Computed values

## Na4LiAuBi2 [P-6m2]
r²SCAN results
volume per atom: 26.7 Å³/atom

## proustite (silver orthothioarsenite)
r2SCAN+rVV10 results
volume per atom: 20.9 Å³/atom
lab value: volume = 20.83 Å³/atom (35 K, diffraction)

## Hg3I [P-62m]
r2SCAN+rVV10 results
volume per atom: 33.1 Å³/atom

## MgInP3O9 [P-6c2]
r²SCAN results
volume per atom: 13.6 Å³/atom

## LuNiSn4 [Cmmm]
r²SCAN results
volume per atom: 22.6 Å³/atom

## RaNi2Ge [P63/mmc]
r²SCAN results
volume per atom: 21.4 Å³/atom

## LiCuAl2Si [P3m1]
r²SCAN results
volume per atom: 15.9 Å³/atom

## K3Cl2F5 [P-3m1]
HSE06 results
volume per atom: 22.3 Å³/atom